First-principles data

crystal & space group & theory & remark & ΔHf [eV per atom] & expt. \\
\hline
ordered In0.625Ga0.375 & No. 12 & SevenNet-0 (machine-learned potential) & doubtful & 0.0 & - \\
ordered Rb0.5Li1.5O & No. 164 & DFT (LDA) & doubtful: it includes the strain energy of another functional's geometry & -1.5 & - \\
Rb2HgBiF6 & No. 225 & revTPSS & doubtful: it includes the strain energy of another functional's geometry & -2.2 & - \\
YGa3Al4N8 & No. 8 & MACE-MPA-0 (machine-learned potential) & - & -1.0 & - \\
ZrMn2 Laves phase & - & DFT-PBEsol & - & -0.2 & formation enthalpy -74.1 kJ/mol (powder, high-temperature direct synthesis calorimetry) \\
KCu3MnS4 & No. 215 & PW91 & doubtful: it includes the strain energy of another functional's geometry & -0.5 & - \\
ordered Sc0.5Ga0.5N & No. 164 & MACE-MPA-0 (machine-learned potential) & - & -1.0 & - \\
CuAu-ordered In0.5Ga0.5Sb & - & MS2 & doubtful: it includes the strain energy of another functional's geometry & -0.1 & - \\